DFT results

Within Boltzmann equation in r2SCAN+rVV10, CuInTeS in I212121 is found to have a relative coherence contribution to the lattice thermal conductivity at 300 K (BTE, r2SCAN) of 1.45 %, a max-to-min anisotropy ratio of the phonon thermal conductivity at 300 K from r²SCAN BTE calculations of 1.33, a r2SCAN BTE phonon thermal conductivity κ$_{ph}$ in the direction of poorest heat conduction at 300 K of 4.57 W m⁻¹ K⁻¹, an average phonon broadening relative to mode frequency at 300 K from the BTE with the r2SCAN functional of 1.88 % and a mean phonon thermal conductivity κ$_{ph}$ at 300 K calculated using r2SCAN with van der Waals corrections of 5.48 W m⁻¹ K⁻¹.
GaAlN$_2$ in P3m1 was studied in Boltzmann equation in r2SCAN, where its relative coherence contribution to the lattice thermal conductivity at 300 K (BTE, r2SCAN) equals 0.00 %, its max-to-min anisotropy ratio of the phonon thermal conductivity at 300 K from r²SCAN BTE calculations equals 1.60, its r2SCAN BTE phonon thermal conductivity κ$_{ph}$ in the direction of poorest heat conduction at 300 K equals 133.08 W m⁻¹ K⁻¹, its average phonon broadening relative to mode frequency at 300 K from the BTE with the r2SCAN functional equals 0.30 % and its average κ$_L$ (r2SCAN, 300 K) equals 186.59 W m⁻¹ K⁻¹.
Within Boltzmann equation in r2SCAN, cubic AlAs is found to have a relative coherence contribution to the lattice thermal conductivity at 300 K (BTE, r2SCAN) of 0.32 %, a max-to-min anisotropy ratio of the phonon thermal conductivity at 300 K from r²SCAN BTE calculations of 1.00, a r2SCAN BTE phonon thermal conductivity κ$_{ph}$ in the direction of poorest heat conduction at 300 K of 101.82 W m⁻¹ K⁻¹, an average phonon broadening relative to mode frequency at 300 K from the BTE with the r2SCAN functional of 0.28 %, an average lattice thermal conductivity at 300 K from the Boltzmann transport equation with r2SCAN of 101.82 W m⁻¹ K⁻¹ and an isotropically averaged lattice contribution to the thermal conductivity for a crystallite size of 20 nm at 300 K (DFT, r2SCAN) of 9.43 W m⁻¹ K⁻¹. Experiment gives AlAs (F-43m) a thermal conductivity of 91 W/(m K) (300 K, handbook value).
RaTa$_2$O$_6$ in Cmcm was studied in Boltzmann equation in r2SCAN, where its relative coherence contribution to the lattice thermal conductivity at 300 K (BTE, r2SCAN) equals 31.41 %, its max-to-min anisotropy ratio of the phonon thermal conductivity at 300 K from r²SCAN BTE calculations equals 3.96, its r2SCAN BTE phonon thermal conductivity κ$_{ph}$ in the direction of poorest heat conduction at 300 K equals 1.21 W m⁻¹ K⁻¹, its average phonon broadening relative to mode frequency at 300 K from the BTE with the r2SCAN functional equals 4.41 % and its average κ$_L$ (r2SCAN, 300 K) equals 2.41 W m⁻¹ K⁻¹.
Within Boltzmann equation in r2SCAN, orthorhombic Sr$_2$Si in Pnma is found to have a relative coherence contribution to the lattice thermal conductivity at 300 K (BTE, r2SCAN) of 9.00 %, a max-to-min anisotropy ratio of the phonon thermal conductivity at 300 K from r²SCAN BTE calculations of 1.19, a r2SCAN BTE phonon thermal conductivity κ$_{ph}$ in the direction of poorest heat conduction at 300 K of 1.39 W m⁻¹ K⁻¹, an average phonon broadening relative to mode frequency at 300 K from the BTE with the r2SCAN functional of 2.20 % and an average κ$_L$ (r2SCAN, 300 K) of 1.5 W m⁻¹ K⁻¹.
Within Boltzmann equation in r2SCAN, B-Gd$_2$O$_3$ is found to have a relative coherence contribution to the lattice thermal conductivity at 300 K (BTE, r2SCAN) of 15.99 % and an average phonon broadening relative to mode frequency at 300 K from the BTE with the r2SCAN functional of 5.12 %.
Within Boltzmann equation in r2SCAN, Sr$_2$Ca$_2$Bi$_2$O in I4/mmm is found to have a relative coherence contribution to the lattice thermal conductivity at 300 K (BTE, r2SCAN) of 4.67 %, a max-to-min anisotropy ratio of the phonon thermal conductivity at 300 K from r²SCAN BTE calculations of 2.68, a r2SCAN BTE phonon thermal conductivity κ$_{ph}$ in the direction of poorest heat conduction at 300 K of 1.24 W m⁻¹ K⁻¹, an average phonon broadening relative to mode frequency at 300 K from the BTE with the r2SCAN functional of 4.59 % and an average κ$_L$ (r2SCAN, 300 K) of 2.62 W m⁻¹ K⁻¹.
Within Boltzmann equation in r2SCAN+rVV10, MgIn$_2$SnAs$_4$ in I$\bar{4}$2m is found to have a relative coherence contribution to the lattice thermal conductivity at 300 K (BTE, r2SCAN) of 0.67 %, a max-to-min anisotropy ratio of the phonon thermal conductivity at 300 K from r²SCAN BTE calculations of 1.01, a r2SCAN BTE phonon thermal conductivity κ$_{ph}$ in the direction of poorest heat conduction at 300 K of 12.55 W m⁻¹ K⁻¹, an average phonon broadening relative to mode frequency at 300 K from the BTE with the r2SCAN functional of 0.87 %, an average lattice thermal conductivity at 300 K from the Boltzmann transport equation with r2SCAN of 12.64 W m⁻¹ K⁻¹ and an average lattice thermal conductivity at 300 K for a grain size of 20 nm (r2SCAN+rVV10) of 2.2 W m⁻¹ K⁻¹.